DFT results

r2SCAN meta-GGA run on Ta3NbW2C3 [P3m1], P3m1 chemical order, 12% hetero-pairs finished: cell volume per atom = 13.4 Å³/atom
r2SCAN meta-GGA run on AuCd2GaS4 [I-42m] finished: CBM effective mass = 0.12 m₀
OFR2 run on Ni2CrTaO6 [R3] (remark: doubtful) finished: hole eff. mass (directional harmonic avg.) = 4.403 m₀
r2SCAN meta-GGA run on Sr2MoCdO6 [Fm-3m], constrained to the Sr2UCdO6 lattice (remark: doubtful) finished: hole eff. mass (directional harmonic avg.) = 1.762 m₀
HISS run on VTeS [P2/m], spin-unpolarized (remark: doubtful: it includes the strain energy of another functional's geometry) finished: ΔE with respect to the FM-initialized state = 856.6 meV per V atom
r²SCAN-L run on Sr2MoAgO6 [C2/m], on the lattice of Ba2MoAgO6 finished: D(E) averaged from about 0.2 eV below to about 0.2 eV above EF = 0.484 states/eV per atom
r2SCAN meta-GGA run on Li2AgP [Cmcm] (remark: doubtful: the gap is so narrow that the bands may be inverted) finished: CBM effective mass = 0.19 m₀
HSE06 hybrid DFT run on CsMg2Hg2As3 [Pmmm] finished: calculated lowest direct bandgap = 0.655 eV
HSE06 hybrid DFT run on ordered Cd0.375Hg0.25Zn0.375S [P3m1], -1.5% axial strain along [0001] at fixed cross-section finished: calculated bandgap energy = 1.68 eV
PBEsol+DMFT run on Ba2FeTaO6 (barium iron tantalate) [P4/mmm], +1.6% (001) biaxial strain (remark: not the ground state) finished: largest screened d-shell local moment in the paramagnetic phase = 4.666 Bohr magnetons, max. instantaneous d moment = 4.698 Bohr magnetons
MS1 run on C18H4I4N4S4 [P-1], under 4 GPa finished: hole eff. mass (directional harmonic avg.) = 1.491 m₀
vdW-DF-cx run on LaOBr [P4/nmm], on the lattice of YOBr (remark: doubtful: it relaxed to a cell whose proportions differ from the given one's by over 8%) finished: hole eff. mass (directional harmonic avg.) = 0.697 m₀
HSE06 hybrid DFT run on PbZn2O3 [Immm] finished: polycrystalline transverse sound velocity = 2.430 km/s, Debye temperature from elastic constants = 348.6 K
rigid-ion Morse (force field) run on cubic barium zirconate [Pm-3m] finished: cell volume per atom = 14.8 Å³/atom [lab value: volume 14.73 Å³/atom (diffraction)]
rev-vdW-DF2 run on Al2B5N4As3 [Imm2] finished: formation energy = -0.27 eV/atom
vdW-DF-C09 run on MgCdZn4O6 [P3], biaxially strained by +3% in the (0001) plane, cell otherwise fixed finished: calculated lowest direct bandgap = 0.909 eV
HSE06+D3 run on CO2 (carbon dioxide) [P4_2/mnm], under 2 GPa finished: unit-cell parameter a = 4.091 Å, c lattice constant = 4.608 Å, density = 1.895 g/cc, ⟨dNN⟩ = 1.161 Å [lab value: CO2 (solid, Pa-3) at ambient pressure: density 1.53 g/cm³ (solid)]
SOGGA run on Nb3V2W3 [Immm] finished: D(E) averaged from about 0.2 eV below to about 0.2 eV above EF = 0.866 states/eV per atom
r2SCAN meta-GGA run on Cu5Sn [R32], +2.25% shear strain between [1-100] and [0001] finished: ⟨dNN⟩ = 2.594 Å, minimum distance from Cu to its nearest neighbors = 2.568 Å, longest center-to-vertex distance in the Cu coordination polyhedron = 2.704 Å
PET-OMat-S (machine-learned potential) run on RhCo3Ag3Cu [P-4m2] finished: lowest zone-center optical phonon frequency (negative if imaginary) = 80.75 cm⁻¹
PBEsol+D3 run on stannite copper zinc germanium sulfide [I-42m] finished: calculated bandgap energy = 0.38 eV [lab value: band gap 2.25 eV (stannite, 300 K, direct)]
DFT-LDA run on Ge3Ga2Se3Te3 [R3m] finished: D(E) averaged from about 0.4 eV below to about 0.4 eV above EF = 0.214 states/eV per atom
SOGGA11 run on Lu4P3Bi [Pm-3m] (remark: without LO-TO splitting) finished: highest optical phonon frequency at Γ = 239 cm⁻¹
r2SCAN meta-GGA run on Ba3RhC3N3 [P63/m], -0.8% uniaxial strain along [11-20] finished: hole eff. mass (directional harmonic avg.) = 1.395 m₀, ΔE vs. the undeformed cell = 0.318 meV/atom, tension-positive uniaxial stress = -0.481 GPa
HSE06 hybrid DFT run on VSiC2 [P3m1], -0.5% uniaxial strain along [11-20] finished: calculated bandgap energy = 0.00 eV
HSE06 hybrid DFT run on RuPtAl2 [Fmm2] (remark: doubtful: it includes the strain energy of another functional's geometry) finished: relative energy vs. the P4/mmm ordering with 67% heteroatomic pairs = 33.11 meV/atom
rev-vdW-DF2 run on AgBi [Pmma] finished: D(E) averaged from about 0.2 eV below to about 0.2 eV above EF = 0.405 states/eV per atom
r2SCAN meta-GGA run on ZnGa6Al [P4/mmm], under 10 GPa finished: D(E) averaged from about 0.2 eV below to about 0.2 eV above EF = 0.365 states/eV per atom
WC run on ordered AlTe0.5S0.5 [P4/mmm] finished: formation energy = -0.40 eV/atom
rev-vdW-DF2 run on 1T-hafnium disulfide [P-3m1], +1% uniaxial deformation along [0001] finished: cell volume per atom = 22.2 Å³/atom
PET-MAD-S 1.6 (machine-learned potential) run on HfSnS4 [P2/m] (remark: doubtful: it includes the strain energy of another functional's geometry) finished: formation energy = -1.14 eV/atom
PBEsol+DMFT run on ordered MoS1.25Se0.5Te0.25 [P3m1] finished: largest screened d-shell local moment in the paramagnetic phase = 0.084 Bohr magnetons, max. instantaneous d moment = 1.753 Bohr magnetons